## Ni6InSn (space group P4/mmm)
revPBE results
energy of formation: -0.05 eV per atom

## SnGeO2 (space group P4/nmm, tetragonal)
HSE06@PBE results
calculated band gap: 1.54 eV

## phenacite-type germanium nitride, uniaxial strain ε = +1.5% along [1-100]
PET-MAD-S 1.6+D3(BJ) (machine-learned potential) results
volume: 12.3 Å³ per atom

## Nb2AsP (space group Pc, monoclinic), ε_biax = +3% in the (001) plane
DFT-PBEsol results
energy relative to the unstrained cell: 29.82 meV/atom
mean in-plane stress, positive in tension: 10.00 GPa

## Ni2GeSi (space group Pmc21), +1% biaxial strain in the (010) plane
DFT-PBEsol results
volume: 12.6 Å³ per atom

## GeTiSSe3 (space group P3m1, trigonal), pressure: 3 GPa
rev-vdW-DF2 results
volume: 20.1 Å³ per atom

## Sn2CS2 (space group I4/mmm, tetragonal)
DFT (LDA) results
density of states within about 0.2 eV of the Fermi level: 0.280 states/eV per atom

## Na2TaNbO6 (space group R3, rhombohedral)
vdW-DF-C09 results
energy of formation: -2.90 eV per atom

## HfZr3O8 (space group P-4m2, tetragonal), ε_biax = -2.4% in the (001) plane
PBEsol+SOC results
mean electron mass: 0.87 electron masses

## In2Ga3P5 (space group R3m, rhombohedral)
DFT-r2SCAN results
mean electron mass: 0.17 electron masses

## CdZnSSe (space group P3m1, trigonal)
PET-OMAD-S (machine-learned potential) results
energy of formation: -0.64 eV per atom

## tetragonal LaVO4 (space group I41/amd), +2% biaxial strain in the (100) plane
DFT-PBEsol results
mean electron mass: 1.21 electron masses

## ScGa2Al5N8 (space group P-42m, tetragonal)
SCAN results
calculated smallest direct gap: 3.776 eV

## BaCdBiF (space group P4/nmm, tetragonal), under uniaxial strain of +2% in the [001] direction, other dimensions fixed
DFT-PBEsol results
calculated band gap: 0.18 eV

## WMo3Te8 (space group P-6m2, hexagonal), uniaxial strain ε = +3% along [1-100]
rVV10 results
remark: doubtful
mean electron mass: 0.60 electron masses

## InGaAl2As2Sb2 (space group Cc, monoclinic)
SevenNet-l3i5 (machine-learned potential) results
shear modulus (Hill average): 21.78 GPa
Young's modulus (Hill average): 57.43 GPa
highest zone-centre vibration of the computed cell: 317.8 cm⁻¹
energy relative to the Fmm2 order: 0.910 meV/atom

## pyrite-type magnesium fluoride, pressure: 10 GPa
DFT-r2SCAN results
calculated band gap: 8.61 eV
experimental value: MgF2 (P42/mnm) at ambient pressure: band gap = 12.4 eV (reflectance)

## CsVBr3 (space group P63/mmc, hexagonal)
DFT-PBEsol results
remark: not the ground state
net moment: 0.60 μB per atom

## tin monoxide (SnO), two-dimensional (2D) nanosheet
LDA+SOC results
calculated band gap: 2.08 eV

## Ga2TeSe (space group P-6m2, hexagonal), uniaxial strain ε = +0.8% along [1-100]
PBEsol+D3(BJ) results
volume: 25.8 Å³ per atom

## Ba3SrTa2O9 (space group P-3m1, trigonal), ε_biax = +2% in the (11-20) plane
DFT-PBEsol results
calculated band gap: 3.31 eV

## copper antimony ditelluride (CuSbTe2) (space group R3m, rhombohedral)
PET-OMat-S (machine-learned potential) results
energy of formation: 0.07 eV per atom

## Co4GeSi3 (space group R3, rhombohedral), uniaxial strain ε = +1.5% along [0001]
DFT (LDA) results
energy relative to the unstrained cell: 2.234 meV/atom
uniaxial stress, positive in tension: 4.450 GPa

## YSc4InN6 (space group Cm, monoclinic), ε_biax = +2% in the (100) plane
DFT-r2SCAN results
longest distance from N to its first shell of neighbours: 2.444 Å
strain normal to the (100) plane: -1.339 %

## antimony (Sb), two-dimensional (2D) nanosheet
vdW-DF-cx results
mean in-plane Young's modulus of the sheet: 34.04 N/m

## TaW2MoS8 (space group P3m1, trigonal)
PBE+D3(BJ) results
volume: 17.7 Å³ per atom

## InGa3PAs3 (space group Pmm2), +1.5% uniaxial strain along [010]
DFT-PBE results
lattice constant a: 4.102 Å
lattice constant b: 8.319 Å
lattice constant c: 5.767 Å
density: 4.891 g/cm³
mean distance to the nearest neighbour: 2.473 Å
shortest distance from In to its first shell of neighbours: 2.565 Å

## WMoS2Se2 (space group P-6m2, hexagonal), ε_biax = -1.5% in the (0001) plane
GFN1-xTB (tight binding) results
remark: doubtful: it relaxed to a cell whose proportions differ from the given one's by over 8%
lowest optical phonon at the zone centre (negative if imaginary): 26.10 cm⁻¹

## VCr2AlO6 (space group R3, rhombohedral), ε_biax = +2% in the (0001) plane
PBE+U results
remark: not the ground state
largest spin moment on one atom: 3.049 μB

## Ba2Mn3As4 (space group I222)
DFT-PBE results
largest spin moment on one atom: 3.380 μB

## Sc5PtSb3 (space group P63/mcm, hexagonal), ε_biax = +3% in the (0001) plane
DFT-PBE results
calculated band gap: 0.00 eV

## face-centered cubic ruthenium
TPSS results
calculated band gap: 0.00 eV
experimental value: Ru (hexagonal, P63/mmc): band gap = 0 eV (a metal, no gap)